Calculated properties

We ran HSE on InMoO4F (space group C2/m) (at 1.5 GPa) and found that its computed smallest direct gap is 5.504 eV.
When Cu2ZnSnSe3Te (space group Cm) is calculated with HSE (remark: doubtful), the computed smallest direct gap is 0.581 eV.
When monoclinic fergusonite lutetium orthoniobate is calculated with TASK, the computed smallest direct gap is 4.701 eV.
When tin monocarbide (space group P3m1) (+2.4% biaxial strain in the (0001) plane, other dimensions held) is calculated with HSE, the computed smallest direct gap is 1.273 eV.
We ran DFT-LDA on CoIr3Sb4Te4 (space group R3) (+1.2% biaxial strain in the (0001) plane) and found that its computed smallest direct gap is 0.845 eV.
We ran r2SCAN50 on Ga2Al2BAs5 (space group R3m) (+1.5% biaxial strain in the (10-10) plane, other dimensions held) and found that its computed smallest direct gap is 2.955 eV, its energy relative to the unstrained cell is 6.512 meV/atom and its mean in-plane stress, positive in tension is 3.286 GPa.
When HfSe2Br2 (space group C2/m) is calculated with evGW@r2SCAN (remark: doubtful: the step to a band edge, which was taken from another method's bands, may not hold here), the computed smallest direct gap is 3.182 eV.
When ordered Rb0.5K0.5ZnSb (space group P-3m1) is calculated with TASK, the computed smallest direct gap is 1.529 eV.
We ran HSE on YCuSnSe2S (space group Cc) (+2.4% biaxial strain in the (100) plane, other dimensions held) and found that its computed smallest direct gap is 2.199 eV.
When SrHOI (space group P6_3mc) is calculated with B3LYP+SOC, the computed smallest direct gap is 4.637 eV.
When huanzalaite (magnesium wolframate) (+1.6% biaxial strain in the (001) plane, other dimensions held) is calculated with mTASK, the computed smallest direct gap is 4.480 eV. In experiments on unstrained MgWO4 (wolframite, monoclinic, P2/c), the band gap is 4.06 eV.
When ordered Sn0.75Si0.25O2 (space group Immm) is calculated with HSE, the computed smallest direct gap is 3.403 eV.